At the SevenNet-l3i5 (machine-learned potential) level, PbSiGe2 (space group P-4m2, tetragonal) shows a bulk modulus of 64 GPa.
At the hybrid DFT (HSE06) level, a free-standing 2D crystal of GeO shows a calculated band gap of 3.58 eV.
According to PET-OMAD-S (machine-learned potential), B2 RuAl (space group Pm-3m, cubic) (uniaxial strain ∥ [111]: +1%) has a volume of 13.2 Å³ per atom. In experiments on unstrained RuAl (Pm-3m), the volume is 13.39 Å³/atom (diffraction).
At the DFT-PBEsol level, IrCu2Al3 (space group Cmmm) (+3.6% biaxial strain in the (001) plane, other dimensions held) shows a density of states within about 0.2 eV of the Fermi level of 0.299 states/eV per atom, an energy relative to the unstrained cell of 32.96 meV/atom and a mean in-plane stress, positive in tension of 10.34 GPa.
At the DFT (r2SCAN) level, Ni4GeSi3 (space group R3, rhombohedral) (+2.4% biaxial strain parallel to (0001), zero out-of-plane strain) shows a mean distance to the nearest neighbour of 2.374 Å, a shortest distance from Ge to its first shell of neighbours of 2.410 Å and a longest distance from Ge to its first shell of neighbours of 2.533 Å.
According to PET-MAD-S 1.6 (machine-learned potential), cubic Ba2CaWO6 (+0.8% (001) biaxial strain) has an energy relative to the unstrained cell of 1.498 meV/atom and a mean in-plane stress, positive in tension of 2.058 GPa.
At the DFT-PBEsol level, W3Mo5 (space group C2/m) (+4.5% shear strain between [001] and [010]) shows a mean distance to the nearest neighbour of 2.686 Å, a shortest distance from W to its first shell of neighbours of 2.687 Å and a longest distance from W to its first shell of neighbours of 2.755 Å.
According to DFT-PBE, ZnSiN2 (space group P3m1, trigonal) has a hole mass (harmonic mean over directions) of 0.584 m_e, a shear modulus (Hill average) of 91.12 GPa, a Young's modulus (Hill average) of 231.1 GPa, an elastic constant C11 of 298.7 GPa and an elastic constant C12 of 112.7 GPa.